LuTe₂ [C2/m]
functional: DFT-r2SCAN
shear elastic modulus: 20 GPa
elastic modulus: 49 GPa

KTlGa₂Te₃ [P2/m]
functional: r²SCAN+rVV10
B0: 25 GPa

Ca₂Bi₂TiTa₂O₁₂ [P1]
functional: Meep, on r²SCAN with the gap of HSE06
flat-lens zone efficiency η under 365 nm illumination: 77 %

TmZr₂Te₃ [P6̄2m]
functional: r²SCAN+rVV10
formation energy from the elements: -1.2 eV/atom

Ge₂Te₃ [R3̄]
functional: r²SCAN+D4
volume: 34 Å³/atom

NaAcS2 [R-3m], (10-17) surface
functional: r²SCAN+rVV10
surface energy: 0.6 J/m^2

GeSi₂ [R3̄m]
functional: DFT-r2SCAN
net spin moment: 0.0 μB per atom

LiZn₂AlS₄ [I4̄]
functional: DFT-HSE06
theoretical min. direct gap: 4.04 eV
mass density: 3.08 g/cm³
signed distance to the hull of all other phases (positive above): 11 meV per atom

CdSb2 [P41212]
functional: r²SCAN+rVV10
volume: 35 Å³/atom

Li₂Y₂MgHfZr₃N₈ [P3m1]
functional: DFT-r2SCAN
net spin moment: 0.0 μB per atom

Rb₄SnO₄ [P2₁2₁2₁]
functional: DFT-r2SCAN
B0: 29 GPa

Be₃SiSb₂Te₂ [P4̄m2], temperature: 300, mass of: Si, mass: 72.6
functional: Boltzmann equation in r²SCAN+rVV10, with Si's mass set to 72.6
off-diagonal share of the phonon thermal conductivity at 300 K from r2SCAN Boltzmann transport with one atomic species assigned a different mass: 0.12 %
Γ_4ph/Γ_total of heat-carrying phonons at 300 K (r2SCAN, BTE, mass of one element changed): 7.6 %
Λ50 at 300 K (phonon BTE, r2SCAN, mass of one element changed): 154.5 nm
lattice thermal conductivity along the a axis at 300 K from the Boltzmann transport equation in r2SCAN with the atomic mass of one element changed: 46.96 W/m-K
κl,b (300 K, BTE, r2SCAN, mass substitution on one element): 46.96 W/m-K
c-axis lattice thermal conductivity at 300 K from the Boltzmann transport equation in r2SCAN with the atomic mass of one element altered: 30.43 W/m-K

zinc-blende boron phosphide
functional: the Wannier-Mott model (on r²SCAN's masses and permittivity)
remark: by the Wannier-Mott model
theoretical binding energy of the exciton associated with the optical gap: 0.03 eV

ZnGa₅Al₆Nb₃O₂₄ [Cm], (010)-oriented surface
functional: DFT-r2SCAN
surface energy: 1.8 J/m^2

LiMg₂Cu₃ [P6₃/mmc]
functional: DFT-r2SCAN
shear elastic modulus: 39 GPa
elastic modulus: 100 GPa

TaMo [P4/nmm], (212) surface
functional: DFT-r2SCAN
work function φ: 3.9 eV

cesium magnesium bromide (CsMgBr₃) [Pm3̄m]
functional: DFT-r2SCAN
formation energy from the elements: -1.9 eV/atom

Sn₃TeS₆ [C2], (001)-oriented surface
functional: r²SCAN+rVV10
surface energy: 0.1 J/m^2

3R-CuRhO₂
functional: DFT-HSE06
theoretical VBM–CBM gap: 2.3 eV
experiment: optical gap = 1.9 eV (roughly, at an unstated temperature, by diffuse reflectance, on a powder)

Rh₂Ir [R3̄m]
functional: DFT-PBEsol
net spin moment: 0.0 μB per atom

NaZnSnAs [P2₁2₁2₁], (120)-oriented surface
functional: DFT-r2SCAN
surface energy: 0.5 J/m^2

TaNbN2 [P-6m2]
functional: Meep, on r²SCAN
extinction ratio of the wire-grid polariser at a wavelength of 365 nm: 44.9 dB
wire-grid polarizer transmittance at 365 nm: 60 %

LiSbO3 [Pnna]
functional: DFT-HSE06
theoretical VBM–CBM gap: 4.3 eV

TiVC₂ [Fd3̄m]
functional: DFT-r2SCAN
net spin moment: 0.0 μB per atom

Nd₂ScInO₆ [P31m], gap: G0W0
functional: G0W0@r²SCAN
remark: 4f levels left out
theoretical minimum direct G0W0 band gap without excitonic effects: 4.73 eV

Ti7B10N2 [R-3m], spin-orbit: if heavy
functional: phonons alone in r²SCAN, at 300 K
resistivity due to electron-phonon scattering at 300 K: 28.49 uOhm cm
electron λ_mfp (300 K, r2SCAN, any SOC correction applied): 6.5 nm

TlCoTe₂ [P3̄m1]
functional: DFT-r2SCAN
remark: the magnetic order is undecided
largest atom-resolved magnetic moment: 0.18 μB
μ0M: 0.01 T
abs((N_↑ − N_↓)/(N_↑ + N_↓)) at EF: 20 %
E(lowest non-FM order) − E(FM): 0.0 meV per magnetic atom

Tl₂CuCdScTe₄ [P3m1]
functional: DFT-r2SCAN
mass density: 6.71 g/cm³
signed distance to the hull of all other phases (positive above): 36 meV per atom
cohesive energy: 3.12 eV/atom

MgAl4As4Se [I-4], temperature: 300
functional: Boltzmann equation in PET-MAD, on a structure that the potential relaxed and DFT didn't
proportion of lattice thermal conductivity due to interband phonon tunnelling at 300 K (Boltzmann transport, machine-learned interatomic potential): 0.43 %
4-phonon scattering normalised by total scattering for heat-transporting modes at 300 K (phonon Boltzmann equation, MLFF): 9.0 %
phonon mean free path at 50% cumulative lattice thermal conductivity at 300 K (BTE, machine-learning potential): 261.7 nm
κL along a at 300 K (MLIP, BTE): 26.79 W/m-K
lattice contribution to the thermal conductivity along b at 300 K (Boltzmann transport, ML interatomic potential): 26.79 W/m-K
c-axis lattice thermal conductivity at 300 K from the Boltzmann transport equation with a machine-learned potential: 25.64 W/m-K

LiPdH₂ [P4/mmm], spin-orbit: if heavy
functional: linear response in r²SCAN
electron-phonon coupling strength: 0.46

TcOs₂Al₃Ge₂ [P4/mmm], (110)-oriented surface
functional: DFT-r2SCAN
surface energy: 1.9 J/m^2

BaCa₂Te₃ [P3̄m1]
functional: DFT-r2SCAN
net spin moment: 0.0 μB per atom